{"formula": "Pt3Cd", "sg": "Cmmm", "xc": "rev-vdW-DF2", "volume per atom [A^3/atom]": 16.1}
{"formula": "WS3", "sg": "P4/nmm", "xc": "DFT-r2SCAN", "volume per atom [A^3/atom]": 30.2}
{"formula": "Pd2PtMg", "sg": "P4/mmm", "case": "biaxial ε_∥ = +1%, (001) plane", "xc": "DFT-PBEsol", "volume per atom [A^3/atom]": 15.0}
{"formula": "Pd5SiAs", "sg": "P4/mmm", "xc": "DFT-PBEsol", "volume per atom [A^3/atom]": 14.9}
{"formula": "Y2C3N6", "sg": "C2/m", "case": "-1.2% biaxial strain in the (001) plane", "xc": "DFT-PBEsol", "volume per atom [A^3/atom]": 12.2}
{"formula": "half-Heusler RhZrSb", "case": "biaxial ε_∥ = +1.5%, (110) plane", "xc": "DFT-r2SCAN", "volume per atom [A^3/atom]": 21.2}
{"formula": "V5Al", "sg": "Cmmm", "xc": "PET-OMat-S (machine-learned potential)", "volume per atom [A^3/atom]": 13.7}
{"formula": "Ni3V2", "sg": "I4/mmm", "xc": "PET-OMat-S (machine-learned potential)", "volume per atom [A^3/atom]": 11.6}
{"formula": "B4P2AsSb", "sg": "P-4m2", "xc": "DFT-PBEsol", "volume per atom [A^3/atom]": 13.5}
{"formula": "Sr6AsP3", "sg": "Cm", "xc": "DFT-PBEsol", "volume per atom [A^3/atom]": 30.0}
{"formula": "Na2KH2F", "sg": "Amm2", "xc": "PET-MAD-S 1.6 (machine-learned potential)", "volume per atom [A^3/atom]": 16.0}
{"formula": "CoVGe", "sg": "P6_3/mmc", "case": "biaxial ε_∥ = -2.4%, (0001) plane", "xc": "DFT-HSE06", "volume per atom [A^3/atom]": 11.8}
{"formula": "Zr4N2AsSb", "sg": "P-6m2", "xc": "LAK", "volume per atom [A^3/atom]": 17.2}
{"formula": "SnZnMg", "sg": "P6_3/mmc", "xc": "optB88-vdW", "volume per atom [A^3/atom]": 21.1}
{"formula": "Ag5Ti3", "sg": "Amm2", "xc": "HSE12", "remark": "doubtful", "volume per atom [A^3/atom]": 17.7}
{"formula": "CdGaZn2Li", "sg": "I-4m2", "xc": "DFT-HSE06", "remark": "doubtful: it relaxed to a cell whose proportions differ from the given one's by over 8%", "volume per atom [A^3/atom]": 20.0}
{"formula": "TlRbO", "sg": "R3m", "xc": "DFT-PBEsol", "volume per atom [A^3/atom]": 23.7}
{"formula": "OsScNaH6", "sg": "F-43m", "xc": "r²SCAN+rVV10+SOC", "volume per atom [A^3/atom]": 8.5}
{"formula": "Pt6SiGe3", "sg": "C2/m", "case": "+1.6% uniaxial deformation along [100]", "xc": "r²SCAN+SOC", "volume per atom [A^3/atom]": 15.9}
{"formula": "IrCu2Ti", "sg": "Fm-3m", "xc": "PBEsol+SOC", "volume per atom [A^3/atom]": 13.1}
{"formula": "Ga2AlNa3O6", "sg": "C2/m", "xc": "DFT-HSE06", "volume per atom [A^3/atom]": 10.0}
{"formula": "MoAu", "sg": "P21/m", "xc": "DFT-PBEsol", "volume per atom [A^3/atom]": 16.5}
{"formula": "clausthalite (PbSe)", "case": "-3.6% uniaxial deformation along [111]", "xc": "DFT-PBEsol", "volume per atom [A^3/atom]": 28.1, "experimental value": "unstrained PbSe (Fm-3m): volume = 28.67 Å³/atom (298 K, diffraction)"}
{"formula": "NaCaIrH6", "sg": "F-43m", "xc": "DFT (LDA)", "volume per atom [A^3/atom]": 9.6}
{"formula": "3R-MoSe2", "case": "-3% uniaxial deformation along [11-20]", "xc": "rVV10", "volume per atom [A^3/atom]": 21.0}
{"formula": "Zn2Mg3O5", "sg": "R-3m", "case": "under 4 GPa", "xc": "DFT-r2SCAN", "volume per atom [A^3/atom]": 9.3}
{"formula": "FeAsSiO", "sg": "P4mm", "xc": "CHGNet 0.3.0 (machine-learned potential)", "remark": "not the ground state; doubtful: it relaxed to a cell whose proportions differ from the given one's by over 8%", "volume per atom [A^3/atom]": 18.9}
{"formula": "ZnMg2C3N6", "sg": "C2/m", "case": "under 4 GPa", "xc": "DFT-HSE06", "volume per atom [A^3/atom]": 10.5}
{"formula": "In2Ga2BAs5", "sg": "I-4m2", "case": "+1.5% uniaxial strain along [110]", "xc": "PET-OMAD-S (machine-learned potential)", "volume per atom [A^3/atom]": 22.8}
{"formula": "SnGe4", "sg": "Imma", "case": "biaxial ε_∥ = -1.2%, (100) plane", "xc": "r²SCAN+rVV10", "volume per atom [A^3/atom]": 24.5}
{"formula": "Pt3Ba2", "sg": "P-3m1", "xc": "DFT-HSE06", "volume per atom [A^3/atom]": 34.3}
{"formula": "orthorhombic GaLaO3", "case": "biaxial ε_∥ = +0.75%, (001) plane", "xc": "DFT-PBEsol", "volume per atom [A^3/atom]": 11.8, "experimental value": "unstrained GaLaO3 (Pnma): volume = 11.74 Å³/atom (diffraction)"}